DFT results

compound; space group; system; functional; remark; result; experiment
Li₄O₅Te; P1̄, #2; substitutional magnesium on the lithium site (site 2 of 5), 1 of 16 replaced; r²SCAN+rVV10; -; ΔE_sub 0.13 eV; -
Ni₂TaV₅; P4̄m2, #115; -; HSE12s; doubtful: it includes the strain energy of another functional's geometry; enthalpy of mixing ΔH_mix from the Pm3̄n end members Ta₃Ni and V₃Ni 25.87 meV/atom; -
F₈MgY₂(010) surface; C2/m, #12; film thickness 10.5 Å; r²SCAN+D3(BJ)+SOC; -; VBM depth below vacuum 8.78 eV; -
cesium tetrafluoroarsenate(III); C2, #5; (100) slab, film thickness 7.6 Å; DFT-PBEsol; -; surface energy σ 0.07 J/m²; -
Al₂HfPd₈(001) surface; Immm, #71; film thickness 12.2 Å; DFT-PBEsol; -; surface energy σ 1.77 J/m²; -
O₆SbScZn₂; R3, #146; neutral missing zinc atom (site 2 of 2), 40-atom supercell, elemental reference states; r²SCAN+D3(BJ)-ATM; -; formation energy E_f 6.17 eV; -
AgLaSeTe(112̄0) surface; R3̄m, #166; film thickness 7.1 Å; HISS; -; computed E_g 2.29 eV; -
HfZr3Sn2N2; P3m1; -; optB88-vdW; doubtful; near-Fermi-level density of states (DOS, window half-width ≈ 0.4 eV) 0.489 states/eV per atom; -
O₇Sn₂Sr₃; Cmcm, #63; -; hybrid DFT (HSE06); -; "lattice constant a 20.48 Å; b-axis length 5.792 Å; c 5.719 Å"; a = 20.688, b = 5.736, c = 5.71 Å (diffraction, on the paper's own axes)
Au; Im-3m; As substituting for Au, 1 in 32; DFT (LDA); -; near-Fermi-level density of states (DOS, window half-width ≈ 0.4 eV) 0.305 states/eV per atom; -
La₂Pt₂Sc; P4/mbm, #127; substitutional cobalt on the platinum site, 1 of 12 replaced; HISS; -; near-Fermi-level density of states (DOS, window half-width ≈ 0.4 eV) 0.756 states/eV per atom; -
CrTi2ZrN4; P4/mmm; neutral Ti-on-Zr antisite, 32-atom cell; DFT (r2SCAN); -; "average outward movement of the atoms coordinating the defect site -0.052 Å; displacement d_max of the most displaced host atom 0.061 Å"; -
CaInMg(001) surface; Pnma, #62; film thickness 13.1 Å; DFT (r2SCAN); -; WF 3.17 eV; -
Li₂MnSe₄Sn; I4̄, #82; neutral missing selenium atom, 32-site supercell; DFT-PBEsol; -; "computed maximum gap around the Fermi energy 0.851 eV; computed occupied-unoccupied gap 0.851 eV"; undoped Li2MnSe4Sn (orthorhombic): band gap 2.03 eV
MoNi₅; P6̄2m, #189; -; DFT-PBEsol; -; K_0 251 GPa; -
Ge₂Ni₃Sr(101̄0) surface; P6₃/mmc, #194; film thickness 3.5 Å; DFT-PBEsol; -; surface energy σ 1.72 J/m²; -